DFT (PBEsol) predicts that Ru₄CoNiAl₆ in #65 has a largest local spin magnetic moment μ_spin of 0.352 μ_B.

DFT (PBE) gives RePtNiGa in F-43m (remark: not the ground state) a net magnetic moment μ of 0.25 Bohr magnetons per atom.

DFT (PBE) gives CuMgS₂ in #187 an atomic volume of 20.5 Å^3/atom.

hybrid DFT (HSE06) gives Pb₃F₅I in #36 (pressurized to 1.5 GPa) a computed Eg (direct) of 4.646 eV.

DFT (r2SCAN) gives tantalum in #229 an atomic volume of 18.2 Å^3/atom. In the lab, Ta (Im-3m) shows a volume of 18.06 Å³/atom (diffraction).

PET-MAD-S 1.6 (machine-learned potential) predicts that Al₃As₂Sb in #119 (remark: without LO-TO splitting) has a highest-frequency Γ mode without LO–TO splitting of 369 cm-1.

DFT (PBE) gives ThCr2Si2-type BaPd₂As₂ (same cell size and shape as BaCu₂As₂) a nearest-neighbor distance averaged over all atoms of 2.704 Å and an average nearest-neighbor distance at the 4-coordinate Pd site of 2.531 Å.

PET-MAD-S 1.6 (machine-learned potential) predicts that AgS in #216 has a bulk elastic modulus of 69 GPa.

DFT (PBEsol) gives CoNi₃Si₈ in #65 (under biaxial strain of -0.5% in the (001) plane) an atomic volume of 12.7 Å^3/atom.

MACE-MPA-0 (machine-learned potential) predicts that AlTaC₂ in #123 has a bulk elastic modulus of 221 GPa.

DFT (r2SCAN) gives cubic Laves phase LaPt₂ a ΔHf of -1.17 eV per atom.

PBE+U gives CoAl₂F₉ in #63 a net magnetic moment μ of 0.00 Bohr magnetons per atom.

DFT (PBE) predicts that WC-type molybdenum mononitride in #187 (under biaxial strain of -1.5% in the (0001) plane) has an atomic volume of 10.1 Å^3/atom. In experiments on unstrained MoN (P63mc), the volume is 10.01 Å³/atom (diffraction).

DFT (r2SCAN) predicts that EuGeP2 in P3m1 has a net magnetic moment μ of 1.70 Bohr magnetons per atom.

DFT (PBE) predicts that Mn₃Pt₃SbP₂ in #174 (same cell size and shape as Mn₃Ni₃SbP₂) has a computed electronic band gap of 0.00 eV.

DFT-LDA gives TaNbTiN₃ in #189 a near-Fermi-level density of states (DOS, window half-width ≈ 0.4 eV) of 0.259 states/eV per atom.